* TlLuSn2S4 [Cmmm]: r²SCAN+rVV10 bulk modulus 59 GPa
* Tl5ScO4 [P2/c]: r²SCAN+rVV10 density 9.38 g/cm³, energy above competing phases 68 meV/atom, cohesive energy 4.16 eV/atom
* Be2H(NH2)Br2 [C2]: r²SCAN+rVV10 volume 14 Å³ per atom
* MgO2 [I4/mcm, #140]: r²SCAN+rVV10 volume 9 Å³ per atom
* GdRu2Si2 [I4/mmm]: r²SCAN+rVV10 net magnetic moment 1.4 μB per atom [measured: saturation moment per atom = 1.4 μB (ThCr2Si2-type tetragonal, forced ferromagnetic, single crystal, 5 K, magnetization)]
* LaCI [C2/m]: HSE06+D3 net magnetic moment 0.0 μB per atom
* K2OsO4 [P-62m]: DFT (r2SCAN) density 4.96 g/cm³, energy above competing phases -15 meV/atom, cohesive energy 4.59 eV/atom
* Be2Ni4NbSi2 [I4/mmm, #139]: DFT (r2SCAN) net magnetic moment 0.0 μB per atom
* Al3Gd2Si [R-3m, #166]: DFT (r2SCAN) bulk modulus 87 GPa
* Fe2HfSi2 [Pbcm, #57]: DFT (PBE) shear modulus 100 GPa, Young's modulus 255 GPa
* cubic CaZrF6 [Fm-3m]: r²SCAN, of the electrons alone refractive index 1.378, birefringence 0.000
* TaHf2LuO8 [P1, #1]: G0W0 from r²SCAN least direct gap by G0W0 from r2SCAN 6.37 eV, excess of the least direct gap over the band gap by G0W0 from r2SCAN 0.16 eV
* NaOH·3H2O [Cmc2_1, #36]: r²SCAN+rVV10 volume 7 Å³ per atom
* Al2LiNa4P [P-6m2, #187]: LAK theoretical band gap 0.0 eV
* Sr4SiI3Br [C2/m, #12]: DFT (r2SCAN) density 3.84 g/cm³, energy above competing phases 31 meV/atom, cohesive energy 3.44 eV/atom
* hemimorphite (Zn4Si2O7(OH)2·H2O): DFT (r2SCAN) electronic permittivity by r2SCAN 2.68